Calculated properties

crystal  space group  case  method  remark  result  observed
NiAgCu2  P2, #3  -  DFT-PBEsol  -  mean atomic volume 12.5 Å^3/atom  -
AlSb  -  nanosheet, +0.75% uniaxial strain in its plane, at right angles to a shortest lattice vector  DFT-PBEsol  -  avg. NN distance rNN 2.789 Å; vertical distance between the top and bottom atoms 5.935 Å; minimum first-shell coordination distance d_min of Al 2.768 Å; longest Al–X distance (X = first-shell neighbor) 2.811 Å; transverse in-plane strain ε_trans -0.963 %  -
Mg2SnSiN4  I-4, #82  +1.5% uniaxial strain along [100]  DFT (LDA)  without LO-TO splitting  ω_max(Γ) 779 1/cm  -
TlNaTiF6  F-43m  -  DFT-PBE  -  mean atomic volume 17.2 Å^3/atom  -
Ba2ZrTiO6  P4/mmm, #123  +1.5% biaxial strain in the (110) plane  DFT-PBE  -  average electron effective mass 0.67 m0  -
TiWRuAl2  I4mm, #107  +2% uniaxial strain along [100], other dimensions held  DFT (r2SCAN)  -  DOS near EF (about ±0.2 eV) 0.683 states/eV per atom; applied uniaxial stress (σ > 0 for tension) 4.773 GPa  -
Co2Ni2SiGe3  Pm, #6  +0.8% biaxial strain in the (001) plane  DFT (r2SCAN)  -  DOS near EF (about ±0.2 eV) 0.330 states/eV per atom  -
BaCa2Ti3O9  Cmmm  +0.5% biaxial strain in the (100) plane  DFT-PBEsol  -  strain energy 0.540 meV/atom; mean in-plane normal stress in the tension-positive convention 1.784 GPa  -
AlAs  -  -  DFT (LDA)  without LO-TO splitting  ω_max(Γ) 360 1/cm  highest zone-centre phonon = 363 cm⁻¹ (zinc blende, Raman)
In3BP4  R3m, #160  -  DFT-PBE  doubtful: it includes the strain energy of another functional's geometry  ΔEf 0.03 eV atom⁻¹  -
ThZn2  P6/mmm, #191  +2.4% shear strain between [1-100] and [11-20]  DFT (r2SCAN)  doubtful  mean Fermi speed 3.440 10⁵ m/s  -
TaNbN2  P-6, #174  -4.5% uniaxial strain along [0001]  DFT-PBE  -  avg. transverse strain εT 0.951 %  -